DFT results

According to RPBE, a (0001)-oriented slab of IrRu₂ (about 13 Å thick ({111} on the underlying cubic axes), with Fe for the outermost Ru) has a work function of 4.28 eV.

In the lab, NbN (phase not stated) shows a work function of 3.92 eV. According to DFT (PBEsol), the (112̄0) surface of WC-type niobium nitride (5.9 Å film) has a work function of 4.09 eV.

At the DFT (PBEsol) level, the (110) surface of AlNbRu₂ (P4/mmm) (8.8 Å film) shows a work function of 4.66 eV.

As measured, C (graphene, P63/mmc) has a work function of 4.39 eV (monolayer, threshold X-PEEM). According to DFT (r2SCAN), a freestanding sheet of carbon (R3̄m) (2 layers) (remark: doubtful) has a work function of 4.33 eV.

According to DFT (PBEsol), a (101)-oriented slab of FeNi (about 8 Å thick, with Pt for the outermost Fe) has a work function of 5.38 eV.

According to DFT (PBE), a (0001)-oriented slab of Mo₅W₂ (about 13 Å thick ({111} on the underlying cubic axes), with Re for the outermost Mo) has a work function of 4.39 eV.

According to DFT-LDA, the (11-20) surface of Si2CGe (P3m1) (8.6 Å film) has a work function of 4.69 eV.

According to DFT (PBEsol), the (11-20) surface of ZrTiN2 (P-6m2) (6.1 Å film) has a work function of 3.58 eV.

According to DFT (PBEsol), the (110) surface of CsPt₃RbS₄ (Fmm2) (8.3 Å film) has a work function of 4.26 eV.

According to DFT (r2SCAN), a sheet of HfNbSe4 (P2/m) (1 layer) has a work function of 5.08 eV.

At the DFT (PBEsol) level, the (110) surface of fluorite-type Al₂Cu (8.1 Å film) shows a work function of 4.60 eV.

At the DFT (r2SCAN) level, the (11-20) surface of CuZnSTe (R3m) (5.7 Å film) shows a work function of 5.44 eV.

At the DFT (PBEsol) level, the (100) surface of AsGa₃Sb₂ (Imm2) (6.3 Å film) shows a work function of 4.77 eV.

In experiments on the (111) surface of Au (Fm-3m), the work function is 5.5 eV ((111) face, two-photon photoemission). At the DFT (PBEsol) level, the (111) surface of gold (Fm3̄m) (7.1 Å film) (remark: doubtful) shows a work function of 5.37 eV.

According to DFT (PBEsol), the (100) surface of Co₂La₂O₃Se₂ (I4/mmm) (4.0 Å film) (remark: not the ground state) has a work function of 4.39 eV.

Experiment gives the (001) surface of Ta (Im-3m) a work function of 4.15 eV (single crystal, (001) face). According to DFT (PBE), the (001) surface of Ta (Im-3m) (9.8 Å film) has a work function of 3.80 eV.